Simulation summary

When tetragonal MnRbSb [P4/nmm, no. 129] is calculated with TASK (remark: doubtful), the directionally averaged hole effective mass (harmonic mean) is 0.600 m_0.

When scheelite-type TcAgO₄ (uniaxial strain ∥ [001]: +3%) is calculated with DFT (r2SCAN), the cell volume per atom is 14 Å³/atom. When unstrained TcAgO4 (I41/a) is measured, the volume is 13.84 Å³/atom (100 K, diffraction).

We ran DFT (LDA) on fcc Rh and found that its DOS within ~0.2 eV of E_F is 1.327 states/eV per atom and its Fermi velocity averaged over the Fermi surface is 6.058 10⁵ m/s.

We ran SevenNet-0 (machine-learned potential) on cubic CoMoSi [F4̄3m, no. 216] and found that its bulk modulus B_0 is 183 GPa.